Computed values

magnesium cadmium sulfide MgCd2S3 (space group P-3m1), under biaxial strain of -1.5% in the (0001) plane by hybrid DFT (HSE06) → computed smallest direct gap 2.496 eV
AgBS2 (space group I-42d), under biaxial strain of -3% in the (001) plane, other dimensions fixed by M06-HF → computed smallest direct gap 7.729 eV
thallium fluoride TlF (space group P4/nmm), at 2 gigapascals by vdW-DF3-opt2 → computed smallest direct gap 2.720 eV
cesium beryllium phosphide CsBe4P3 (space group P4/mmm) by TASK → computed smallest direct gap 1.638 eV
GaAl2PSb2 (space group Imm2) by sX-LDA → computed smallest direct gap 0.903 eV
lithium titanium fluoride Li2TiF6 (space group P-31m), using the Li2HfF6 cell parameters by DFT (LDA) → computed smallest direct gap 4.698 eV
Pb4Mg2S3Se3 (space group C2/m), using the Pb4Cd2S3Se3 cell parameters by hybrid DFT (HSE06) → computed smallest direct gap 1.313 eV
Sr4ZnS5 (space group I4/mmm) by r2SCANh → computed smallest direct gap 2.769 eV
wurtzite ZnTe (space group P63mc), at 2 GPa by HSEsol → computed smallest direct gap 2.317 eV [experimental value: ZnTe (P63mc): band gap = 2.3 eV (nanostructure, micro-photoluminescence of single nanowires at room temperature)]
gold iridium oxide AuIrO2 (space group P6_3/mmc) by hybrid DFT (HSE06) → computed smallest direct gap 2.769 eV
Ca2SnSiAs4 (space group I-4) by WC → computed smallest direct gap 0.993 eV
YAgSeTe (space group R-3m) by PBE0+SOC → computed smallest direct gap 2.880 eV
Na2HgCl3I (space group P1), using the Ag2HgCl3I cell parameters by DD-r2SCANH → computed smallest direct gap 5.208 eV
Rb2BrI (space group R-3m) by hybrid DFT (HSE06) → computed smallest direct gap 4.761 eV
strontium iridium hydride Sr2IrH5 (space group I4mm), [001] axis strained by +3.6%, remaining dimensions unchanged by GW (G₀W₀@HSE06) → computed smallest direct gap 1.963 eV
Cs2Cd3Zr2S8 (space group P-1) by hybrid DFT (HSE06) → computed smallest direct gap 3.561 eV
ilmenite-type CaSnO3, uniaxial strain ∥ [11-20]: -1% by hybrid DFT (HSE06) → computed smallest direct gap 5.157 eV, energy relative to the unstrained cell 0.733 meV/atom, uniaxial stress, positive in tension -1.743 GPa
KGeO6I (space group P312), [1-100] axis strained by +2.4%, remaining dimensions unchanged by optB88-vdW → computed smallest direct gap 1.558 eV
Ca2H3Br (space group P-3m1) by hybrid DFT (HSE06) → computed smallest direct gap 2.860 eV
barium magnesium fluoride Ba2MgF6 (space group I4/mmm), under biaxial strain of +1.5% in the (001) plane by mBJ → computed smallest direct gap 8.849 eV
cubic Cs2HfBr6 by GW (G₀W₀@r2SCAN) → computed smallest direct gap 5.819 eV
cesium indium sulfide CsInS2 (space group R-3m) by WC → computed smallest direct gap 1.948 eV
BaSbO3 (space group R3), on the lattice of BaBiO3 by RS-DDH → computed smallest direct gap 4.044 eV [experimental value: unstrained BaSbO3 (breathing-distorted cubic perovskite, Fm-3m): smallest direct gap = 2.54 eV (powder, 300 K, diffuse reflectance spectroscopy)]
magnesium zinc sulfide MgZn2S3 (space group P3m1), at 2 gigapascals by DFT (PBEsol) → computed smallest direct gap 2.367 eV